First-principles data

tetragonal KMgBi (P4/nmm, tetragonal) was studied in WC, where its calculated min. direct gap equals 0.534 eV. In experiments on KMgBi (P4/nmm), the band gap is 0.02 eV (single crystal, 5.2 K, scanning tunnelling spectroscopy).
trigonal ordered CdSe$_{0.75}$Te$_{0.25}$ (P3m1, trigonal) was studied in r2SCAN, where its E$_f$ equals -0.70 eV/atom.
Tl4MnInF9 (Pmc21) was studied in PBE+U, where its maximum spin magnetic moment on a single atom equals 4.670 μB.
monoclinic In$_3$Ga$_2$AlAs$_6$ (Cm, monoclinic) was studied in r2SCAN, where its reciprocal of the direction-averaged inverse hole effective mass equals 0.096 m0.